{"compound": "Zr3IrNi2Zn3", "space_group": "P-62m", "method": "r2SCAN meta-GGA", "density of states within about 0.2 eV of the Fermi level [states/eV per atom]": 0.657}
{"compound": "KTlInBr3", "space_group": "Imm2", "method": "rev-vdW-DF2", "remark": "doubtful: it includes the strain energy of another functional's geometry", "energy of mixing from KTl2Br3 and KIn2Br3 in the Immm structure [meV/atom]": 0.041}
{"compound": "MnP-type vanadium(II) sulfide", "system": "under biaxial strain of +0.5% in the (001) plane", "method": "DFT (PBEsol)", "calculated band gap [eV]": 0.00}
{"compound": "Sr2YAgSe4", "space_group": "P2/m", "system": "under 4 GPa", "method": "evGW0@r²SCAN", "calculated smallest direct gap [eV]": 2.430}
{"compound": "2H-SnS2", "space_group": "P-3m1", "system": "+1.6% biaxial strain in the (10-10) plane, other dimensions held", "method": "r²SCANh", "calculated smallest direct gap [eV]": 2.795, "observed": "unstrained SnS2 (CdI2 type (C6), P-3m1): smallest direct gap = 2.88 eV (direct transition, optical absorption)"}
{"compound": "Y2ScAg3O6", "space_group": "C2/m", "method": "DFT (PBEsol)", "mean electron mass [m_e]": 0.60}
{"compound": "W3MoRh2", "space_group": "Fmm2", "method": "r²SCAN+SOC", "remark": "doubtful: it includes the strain energy of another functional's geometry", "energy of formation [eV/atom]": 0.19}
{"compound": "orthorhombic osmium diboride", "system": "under biaxial strain of -1% in the (001) plane", "method": "DFT (PBEsol)", "phonon-limited resistivity at 300 K [μΩ cm]": 21.9, "observed": "unstrained OsB2 (orthorhombic, Pmmn): resistivity = 36 μΩ cm (ceramic, 300 K, four-probe ac resistivity)"}
{"compound": "YOs2Al2B", "space_group": "P4/mmm", "method": "DFT (PBEsol)", "elastic constant C33 [GPa]": 283.1, "elastic constant C44 [GPa]": 69.04, "Poisson's ratio (Hill average)": 0.250, "longitudinal speed of sound in a polycrystal [km/s]": 5.740, "transverse speed of sound in a polycrystal [km/s]": 3.314, "elastic Debye temperature [K]": 437.0}
{"compound": "Cd5HgSe4Te2", "space_group": "P3m1", "system": "uniaxial strain ∥ [11-20]: +4.5%", "method": "rev-vdW-DF2", "volume [Å³/atom]": 32.3}
{"compound": "MoNi3Zn2", "space_group": "P4/mmm", "method": "AM05", "density of states within about 0.2 eV of the Fermi level [states/eV per atom]": 0.550}
{"compound": "K4Cu4SeS3", "space_group": "Imm2", "system": "under biaxial strain of +2.4% in the (010) plane", "method": "r2SCAN meta-GGA", "volume [Å³/atom]": 22.9}
{"compound": "zinc carbodiimide (ZnCN2)", "space_group": "R-3m", "method": "RPA@r²SCAN", "energy of formation [eV/atom]": -0.01}
{"compound": "Mg6ZnO7", "space_group": "R-3m", "method": "DD-r²SCANH", "calculated band gap [eV]": 7.09}
{"compound": "hafnium digermanide (HfGe2)", "space_group": "Fddd", "system": "in the TiGe2 lattice", "method": "SOGGA", "calculated band gap [eV]": 0.00, "observed": "unstrained HfGe2 (Cmcm): band gap = 0 eV (a metal, no gap)"}
{"compound": "YCo2SiSb", "space_group": "I4mm", "method": "HISS", "remark": "doubtful", "volume [Å³/atom]": 18.2}
{"compound": "elemental fluorine (F)", "space_group": "Fmmm", "system": "under 2 GPa", "method": "r²SCAN+D3(BJ)", "remark": "doubtful", "lattice constant a [Å]": 2.945, "lattice constant b [Å]": 4.903, "lattice constant c [Å]": 6.847, "mean distance to the nearest neighbour [Å]": 1.399}
{"compound": "Ba2TaO4", "space_group": "I4/mmm", "method": "SevenNet-0 (machine-learned potential)", "energy of formation [eV/atom]": -2.83}
{"compound": "Sc3AlN4", "space_group": "Pm-3m", "system": "+4.5% equibiaxial strain in (001), other strain components zero", "method": "PET-OMat-S (machine-learned potential)", "energy relative to the unstrained cell [meV/atom]": 57.84, "mean in-plane stress, positive in tension [GPa]": 16.70}
{"compound": "CuHgGaTe3", "space_group": "Cm", "method": "DFT (PBEsol)", "remark": "without LO-TO splitting", "top optical phonon [cm-1]": 209}
{"compound": "TaCo2In", "space_group": "Fm-3m", "method": "HSE12s", "remark": "doubtful; without LO-TO splitting", "top optical phonon [cm-1]": 210}
{"compound": "V2Co3Ni", "space_group": "Cmmm", "method": "r²SCAN+rVV10", "density of states within about 0.2 eV of the Fermi level [states/eV per atom]": 1.114}
{"compound": "Fr2NaH3", "space_group": "I4/mmm", "method": "DD-r²SCANH", "calculated band gap [eV]": 4.52}
{"compound": "MgCd2Zn2S5", "space_group": "Imm2", "system": "under biaxial strain of +0.5% in the (001) plane", "method": "HSEsol", "volume [Å³/atom]": 22.0}
{"compound": "SnNb2O6", "space_group": "C2/c", "system": "-1.5% biaxial strain in the (001) plane", "method": "r2SCAN meta-GGA", "volume [Å³/atom]": 12.8, "observed": "unstrained SnNb2O6 (C2/c): volume = 12.87 Å³/atom (diffraction)"}
{"compound": "Cd2C3", "space_group": "C2/m", "method": "r2SCAN meta-GGA", "energy of formation [eV/atom]": 0.76}
{"compound": "Sc4Au3In", "space_group": "R-3m", "method": "DFT (PBEsol)", "lowest optical phonon at the zone centre (negative if imaginary) [cm⁻¹]": 24.53}
{"compound": "Na2LiRhCl6", "space_group": "R3", "method": "PET-OMat-S+D3(BJ) (machine-learned potential)", "remark": "without LO-TO splitting", "top optical phonon [cm-1]": 321}
{"compound": "Cu2Ge", "space_group": "Fm-3m", "method": "WC", "volume [Å³/atom]": 14.8}
{"compound": "TaReS3Te", "space_group": "P3m1", "method": "GW (G0W0 from PBE)", "density of states within about 0.2 eV of the Fermi level [states/eV per atom]": 0.781}
{"compound": "SnGeSiN4", "space_group": "Imma", "method": "SCAN", "calculated band gap [eV]": 1.34}
{"compound": "Ag3PS2Te2", "space_group": "C2", "method": "r2SCAN meta-GGA", "mean distance from the P site to its 2 nearest neighbours [Å]": 2.062}